Calculated properties

DFT-PBE gives La2YLuO6 [P3m1, No. 156] (external pressure of 1.5 GPa) a volume change of -1.177 %. DFT (LDA) predicts that WMo3N4 [P-3m1] (+1% uniaxial strain along [1-100]) has a length of lattice vector a of 2.834 Å, a cell parameter along the c axis of 11.23 Å, a theoretical density of 11.29 g/cm3, an average nearest-neighbor distance of 2.146 Å, a distance from nitrogen to the closest atom in its first coordination shell of 2.142 Å and a distance from nitrogen to the furthest atom in its first coordination sphere of 2.167 Å. DFT-r2SCAN gives TaNb5As3P3 [Cm] a length of lattice vector a of 12.09 Å, a lattice constant b of 3.386 Å, a cell parameter along the c axis of 10.21 Å, a theoretical density of 7.978 g/cm3, an average nearest-neighbor distance of 2.561 Å and an angle between the a and c axes of the conventional cell of 106.4 deg. In the lab, MgNb2O6 (Pbcn) shows a volume of 11.31 Å³/atom (diffraction). SevenNet-0+D3(BJ) (machine-learned potential) predicts that MgNb2O6 [P21212, No. 18] has a V/N of 11.6 Å^3/atom. SevenNet-l3i5 (machine-learned potential) predicts that BAlAsSb [R3m, No. 160] has an enthalpy of formation of 0.04 eV/atom. GW (G₀W₀@PBE) gives W2SSeTe2 [P3m1, No. 156] (+1.5% (0001) biaxial strain) a calculated bandgap energy of 0.72 eV. HSE06@PBE predicts that Li2CdSiTe4 [I-4, No. 82] has a calculated E_g (direct) of 2.465 eV. DFT-PBE gives Nb3ZrO8 [Cmmm] (+3.6% biaxial strain in the (010) plane) (remark: doubtful: the average over energy may be far from the value at the Fermi level itself, and can even change the other way) a N(E) within ~0.4 eV of E_F of 0.816 states/eV per atom. DFT-r2SCAN gives an isolated sheet of GaSe (uniaxial ε = -1% along the shortest lattice translation) an electron affinity of 3.50 eV. DFT-PBEsol predicts that Al6NP5 [C222, No. 21] has an enthalpy of formation of -0.65 eV/atom. SevenNet-l3i5+D3(BJ) (machine-learned potential) predicts that RbAlO2 [Pna21, No. 33] (-3% biaxial strain in (001), no Poisson relaxation) (remark: doubtful) has an E_strain of 18.76 meV atom⁻¹ and an average in-plane stress (σ_xx + σ_yy)/2 (tensile > 0) of -6.796 GPa. MACE-MPA-0 (machine-learned potential) gives AgSbS2 [R3m, No. 160] an elastic stiffness constant C11 of 55.92 GPa, an elastic stiffness constant C12 of 57.03 GPa, an elastic stiffness constant C13 of 17.48 GPa, an elastic stiffness constant C33 of 29.61 GPa and an elastic stiffness constant C44 of 11.04 GPa.